crystal & space group & theory & ε∞ (r2SCAN) & experiment \\
\hline
MgSiSb2 & I-42d & r2SCAN meta-GGA & 10.98 & - \\
ZnCu₂SiTe₂S₂ & C2, monoclinic & r2SCAN meta-GGA & 8.79 & - \\
GaCd₂CuSe₄ & I-42m, tetragonal & r2SCAN meta-GGA & 8.18 & - \\
SnGeSe₂ & Pmc2₁, orthorhombic & r2SCAN meta-GGA & 14.23 & - \\
TlGaSe2 & I4/mcm & r2SCAN meta-GGA & 8.49 & TlGaSe2 (C2/c): electronic permittivity = 7.84 (in the basal plane, 300 K, Wemple-DiDomenico fit to the visible and near-infrared index) \\
SnRbF₃ & R-3, rhombohedral & r2SCAN meta-GGA & 2.47 & - \\
alpha-LaB₃O₆ & - & r2SCAN meta-GGA & 3.16 & - \\
CdAg₂SiS₄ & Pc, monoclinic & r2SCAN meta-GGA & 5.77 & - \\
Cu2Ga2Te3S & C2 & r2SCAN meta-GGA & 10.79 & - \\
Ti₆BaO₁₃ & P-1, triclinic & r2SCAN meta-GGA & 5.62 & - \\
Na2SiO3 & Cmc21 & r2SCAN meta-GGA & 2.33 & - \\
BiAlTeO6 & P312 & r2SCAN meta-GGA & 4.43 & - \\